SevenNet-0+D3(BJ) (machine-learned potential) run on Sn₂PtS₆ (C2/m, No. 12) finished: volume = 21 Å³/atom
vdW-DF3-opt2 run on Sc3TiN4 (Cmmm), neutral N interstitial, 32-atom cell finished: density of states within about 0.4 eV of the Fermi level = 0.191 states/eV per atom
r2SCAN run on Na2Ti6O13 (P-1), Sb substituting for Ti (site 2 of 3), 1 in 12 finished: lattice constant a = 3.750 Å, lattice constant b = 7.801 Å, lattice constant c = 9.251 Å, mean distance from the doped site to its 6 nearest neighbours = 2.004 Å, change in volume per atom = 1.465 %
PET-OMat-S (machine-learned potential) run on K4HgP2 (R-3m) finished: volume = 37 Å³/atom [experiment: volume = 35.78 Å³/atom (diffraction)]
PET-OMat-S (machine-learned potential) run on Ta3TiCo12 (Immm) finished: bulk modulus = 203 GPa
LDA run on CsO₄Br (I4₁/amd, No. 141), neutral Br vacancy defect, 24-atom simulation cell, with respect to the elemental phases (remark: doubtful: it includes the strain energy of another functional's geometry) finished: formation energy = 1.2 eV
PBEsol run on LuO2 (C2/m), Ca substituting for Lu, 1 in 8 finished: net spin moment of the cell = 0.939 μB, largest spin moment on one atom = 0.088 μB
r2SCAN run on CaYSc₂Se₄ (P2/m, No. 10), neutral Se vacancy defect (next to 1 Ca, 3 Sc and 2 Y), 32-atom simulation cell finished: density of states within about 0.4 eV of the Fermi level = 0.519 states/eV per atom